Calculated properties

ZrGeTe (I4/mmm) by DFT-r2SCAN => bulk modulus 87 GPa
Ru2ScP2 (I4/mmm) by DFT-r2SCAN => formation energy -1.04 eV per atom
β′-lithium nickel phosphate, element: Li by DFT-r2SCAN => energy above rivals once emptied of Li 57 meV per atom
Fe3MnSiN5 (Cc) by DFT-r2SCAN => largest atomic moment 3.60 μB, magnetisation 0.00 T
Pb2ZnF6 (Aea2) by DFT-HSE06 => computed least direct gap 6.03 eV, density 7.33 g/cm³, energy above competing phases 12 meV/atom
GaIn2MnO6 (R3m) by DFT-r2SCAN => formation energy -1.95 eV per atom
rubidium hydroxide (Cmc2_1) by r2SCAN+rVV10, Reuss's bound at 300 K => Reuss bulk modulus at 300 K by r2SCAN 23.3 GPa
ScLiSiO4 (Cmcm) by DFT-r2SCAN => bulk modulus 142 GPa; vs measured: ScLiSiO4 (olivine, Pnma): bulk modulus 118 GPa (single crystal, 300 K, isothermal, K' fixed at 4, high-pressure X-ray diffraction)
AlCuSc (Amm2) by DFT-r2SCAN => formation energy -0.45 eV per atom
YBS3 (Pna2_1) by DFT-r2SCAN => magnetic moment 0.00 μB per atom
NiAs-type MgTe (P63/mmc) by HSEsol => magnetic moment 0.00 μB per atom
YbBr2 (Pnma) by r2SCAN+rVV10 => volume 26.7 Å³ per atom; vs measured: YbBr2 (Pnnm): volume 33.46 Å³/atom (diffraction)